- Cu2WS4, sheet, +1% uniaxial strain in its plane, at right angles to a shortest lattice vector: PW91+U hole eff. mass (directional harmonic avg.) 0.591 m0, strain energy E$_s$ 0.515 meV per atom, σ$_{2D}$ (uniaxial, tensile positive) 0.472 N/m
- marcasite-type ruthenium diantimonide: PET-MAD-S 1.6+D3(BJ) (machine-learned potential) G$_{VRH}$ 85.16 GPa, E$_{VRH}$ 206.8 GPa, Hill-averaged Poisson ratio 0.214, polycrystalline longitudinal sound velocity 5.098 km/s, speed of sound (shear waves, polycrystal) 3.076 km/s, Debye temperature derived from elastic moduli 365.9 K [experimental value: Debye temperature 359 K (single crystal, calorimetric, specific heat)]
- GeSe$_2$Sn, free-standing 2D crystal, +0.8% uniaxial strain in its plane, at right angles to a shortest lattice vector: GGA-PBE (remark: doubtful) electron affinity (EA) 3.33 eV
- Al$_{16}$Co$_7$Hf$_6$ in Fm-3m, #225: GGA-PBE formation energy -0.55 eV/atom
- BaScSiH in P-6m2: GGA-PBE calculated VBM–CBM gap 0.00 eV
- LiNi in Pm-3m: GGA-PBEsol calculated VBM–CBM gap 0.00 eV
- GaS (gallium(II) sulfide), free-standing 2D crystal: LDA electron affinity (EA) 3.73 eV
- BInSb$_2$ in R3, #146: PBE+D3(BJ) theoretical density 6.310 g/cm3, avg. NN distance r$_{NN}$ 2.269 Å, unit-cell edge length a 6.945 Å, c 20.93 Å, mean first-shell distance ⟨R⟩ for the Sb site 2.275 Å
- As$_2$HgK$_4$ in R-3m, #166: PET-MAD-S 1.6 (machine-learned potential) bulk elastic modulus 16 GPa
- InGaP2 in R-3m: r²SCAN DOS within ~0.2 eV of E$_F$ 0.523 states/eV per atom, average electron speed at the Fermi level 6.734 10⁵ m/s
- cubic zirconium monophosphide, at 7.5 GPa: WC DOS within ~0.2 eV of E$_F$ 0.442 states/eV per atom, average electron speed at the Fermi level 8.076 10⁵ m/s
- 1T-tin diselenide, +3% uniaxial strain along [1-100]: revPBE+D3(BJ) cell volume per atom 25.0 Å3/atom [experimental value: unstrained SnSe2 (P-3m1): volume 25.64 Å³/atom (diffraction)]
- AlGaO$_6$Sc$_2$ in R3, #146, at 10 GPa: GGA-PBEsol (remark: doubtful) hole eff. mass (directional harmonic avg.) 1.108 m0
- CoFe$_4$Ni in Pm, #6: GGA-PBE DOS within ~0.2 eV of E$_F$ 0.905 states/eV per atom, spin polarization P close to the Fermi level -32.30 %, maximum local spin moment 2.541 μ_B
- FeSe (iron selenide) in P4/nmm, #129: rev-vdW-DF2 (remark: doubtful) DOS within ~0.2 eV of E$_F$ 0.754 states/eV per atom, average electron speed at the Fermi level 2.443 10⁵ m/s
- N$_2$TiZr in P-6m2, #187, started as P3m1: GGA-PBE (remark: doubtful) average electron speed at the Fermi level 4.100 10⁵ m/s
- InN$_4$Sc$_2$Y in P4mm, #99: MACE-MPA-0 (machine-learned potential) (remark: without LO-TO splitting) top zone-centre optical mode 592 cm^-1
- Pb$_2$SeTe in P2/m, #10, P4/mmm order: GFN1-xTB (tight binding) cell volume per atom 28.3 Å3/atom
- As$_2$SrZn$_2$ in P-3m1, #164: GGA-PBEsol calculated direct gap E$_g$,dir 0.310 eV
- Fe$_4$O$_{12}$V$_3$Y in C2/m, #12: r²SCAN net spin moment 0.10 μB/atom
- Br7 Cl1 Ta1 Y1 in P1, -2.4% biaxial strain in the (100) plane: HSE06 calculated direct gap E$_g$,dir 2.506 eV
- AgIn$_4$ in Ccce, #68: MS2 DOS within ~0.2 eV of E$_F$ 0.402 states/eV per atom
- 4H-SiC in P63mc, +2% biaxial strain in the (11-20) plane, other dimensions held: GGA-PBEsol avg. NN distance r$_{NN}$ 1.904 Å, minimum first-shell distance around Si 1.903 Å, maximum first-shell bond length around silicon 1.930 Å
- TiPt3SSe7 in Pm, at 2 GPa: PBE+D3(BJ) DOS within ~0.4 eV of E$_F$ 0.264 states/eV per atom
- CoNi$_3$Si$_4$ in Pmc2$_1$, #26, +2.4% biaxial strain in the (001) plane: r²SCAN calculated VBM–CBM gap 0.00 eV
- rock salt tin antimonide, +2% uniaxial strain along [111]: GGA-PBE (remark: doubtful) mean lateral strain ε$_{lat}$ -0.790 %
- O$_8$Si$_3$Ti in Cmmm, #65, on the lattice of GeSi3O8: GGA-PBEsol static dielectric constant κ 20.8
- CdHgSSe in R3m, at 2 GPa: PET-MAD-S 1.6 (machine-learned potential) cell volume per atom 26.5 Å3/atom
- Ga2SeS, sheet, +2% biaxial strain in its plane: PET-OMat-S (machine-learned potential) strain energy E$_s$ 6.539 meV per atom, mean in-plane 2D stress (positive = tensile) 1.660 N/m
- N$_8$Si$_3$Zr$_3$ in P31c, #159: PET-OMAD-S (machine-learned potential) formation energy -1.25 eV/atom
- CoFe$_6$Mn in P4/mmm, #123, P4/mmm order with 0% unlike pairs: MEAM (force field) cell volume per atom 11.7 Å3/atom
- Lu2Si2O7 in C2/m: GGA-PBEsol mean distance d$_{avg}$ of the 6 nearest atoms from the Lu site 2.216 Å